| compound | symmetry | theory | remark | static k value | experiment |
|---|---|---|---|---|---|
| magnesium pyrovanadate | C2/m, monoclinic | GGA-PBEsol | doubtful: two programs disagree under PBEsol | 47.4 | Mg2V2O7 (P-1): static permittivity = 10.5 (polycrystal, microwave dielectric measurement) |